First-principles data

When Ca4PdIn in C2/c is calculated with MACE-MPA-0 (machine-learned potential), the E_f is -0.45 eV atom⁻¹.
When hexagonal Ca5 Mg1 in P-6m2 is calculated with PBEsol, the E_f is 0.03 eV atom⁻¹.
We ran BEEF-vdW on tetragonal Mo4 Ta1 W5 in P4/mmm (remark: doubtful: it includes the strain energy of another functional's geometry) and found that its E_f is -0.03 eV atom⁻¹.
When trigonal F6 Ni1 Sr2 in P-3m1 is calculated with SCAN+rVV10, the E_f is -3.63 eV atom⁻¹.
We ran SCAN on monoclinic Au2 Ge1 O3 in Cc (remark: doubtful: it includes the strain energy of another functional's geometry) and found that its E_f is -0.67 eV atom⁻¹.
When HfPt2Se4TeS in P1 is calculated with SCAN+rVV10 (remark: doubtful: it includes the strain energy of another functional's geometry), the E_f is -0.76 eV atom⁻¹.
We ran WC on rhombohedral Al1 Sc1 Te3 in R-3 and found that its E_f is -0.79 eV atom⁻¹.
When monoclinic Ba2BiSbO6 is calculated with PBEsol, the E_f is -2.17 eV atom⁻¹.
We ran r2SCAN+D3(BJ) on monoclinic Sn3 Te8 Zr1 in P2/m (remark: doubtful: it includes the strain energy of another functional's geometry) and found that its E_f is -0.33 eV atom⁻¹.
We ran r2SCAN+SOC on orthorhombic Mo2 Pt1 Ti3 in Cmmm (remark: doubtful: it includes the strain energy of another functional's geometry) and found that its E_f is -0.48 eV atom⁻¹.
We ran PBEsol on monoclinic Al1 In3 Sc2 Te8 in C2/m and found that its E_f is -0.57 eV atom⁻¹.
We ran r2SCAN+rVV10 on tetragonal Fe1 Ni2 W1 in P4/mmm (remark: doubtful: it includes the strain energy of another functional's geometry) and found that its E_f is 0.15 eV atom⁻¹.
When orthorhombic Al2 Ni3 in Fdd2 is calculated with HSE06 (remark: doubtful: it includes the strain energy of another functional's geometry), the E_f is -0.53 eV atom⁻¹.
When Li4Ba2SrCaBi4 in C2/m is calculated with r2SCAN+D3(BJ) (remark: doubtful: it includes the strain energy of another functional's geometry), the E_f is -1.01 eV atom⁻¹.
When MnPd2Au in P4/mmm is calculated with PET-OMat-S (machine-learned potential), the E_f is -0.29 eV atom⁻¹.
We ran PBEsol on triclinic Ge2 O5 Sr1 in P-1 and found that its E_f is -2.18 eV atom⁻¹.
We ran r2SCAN+rVV10+SOC on trigonal Pb2 S1 Sn1 Te2 in P3m1 and found that its E_f is -0.41 eV atom⁻¹.
We ran PET-MAD-S 1.6 (machine-learned potential) on Zn4SSePo2 in I-42m and found that its E_f is -0.56 eV atom⁻¹.
We ran r²SCAN on OsRu2Pd4 in C2/m and found that its E_f is 0.16 eV atom⁻¹.
We ran r2SCAN+D3(BJ) on monoclinic Hf3 S4 Se6 Ti2 in Cm and found that its E_f is -1.56 eV atom⁻¹.
We ran PBEsol on IrNi3 in P4/mmm and found that its E_f is 0.06 eV atom⁻¹.
We ran r2SCAN+rVV10 on α-quartz SiO2 in P3221 (remark: doubtful: it includes the strain energy of another functional's geometry) and found that its E_f is -3.09 eV atom⁻¹. In the lab, SiO2 (P3221) shows a formation enthalpy of -910.9 kJ/mol (298 K, Kubaschewski thermochemical tables).
We ran PBEsol on monoclinic Ca2 O8 Ru3 in C2/m (remark: doubtful) and found that its E_f is -1.68 eV atom⁻¹.
We ran r²SCAN on NbCoGe in P63mc and found that its E_f is -0.42 eV atom⁻¹.
We ran MACE-MPA-0 (machine-learned potential) on orthorhombic C2 U1 W1 in Pnma and found that its E_f is -0.38 eV atom⁻¹.
When tetragonal Rh8 W1 in I4/mmm is calculated with MACE-MPA-0 (machine-learned potential), the E_f is -0.14 eV atom⁻¹.
When monoclinic Se10 Ta3 V1 in Pm is calculated with r2SCAN+D3(BJ), the E_f is -0.50 eV atom⁻¹.
When rhombohedral Li5 Na1 O6 in R32 is calculated with OFR2, the E_f is -1.34 eV atom⁻¹.
When orthorhombic Ga5 Zr3 in Cmcm is calculated with HSE06 (remark: doubtful: it includes the strain energy of another functional's geometry), the E_f is -0.69 eV atom⁻¹.
When monoclinic Ge2 Si1 in C2 is calculated with SG4 (remark: doubtful: it includes the strain energy of another functional's geometry), the E_f is 0.10 eV atom⁻¹.
We ran r2SCAN+D3(BJ)-ATM on monoclinic Mo5 Ti3 in C2/m and found that its E_f is -0.10 eV atom⁻¹.
We ran SevenNet-l3i5 (machine-learned potential) on monoclinic Hg2 S1 Se1 Te6 Zn6 in Cm and found that its E_f is -0.42 eV atom⁻¹.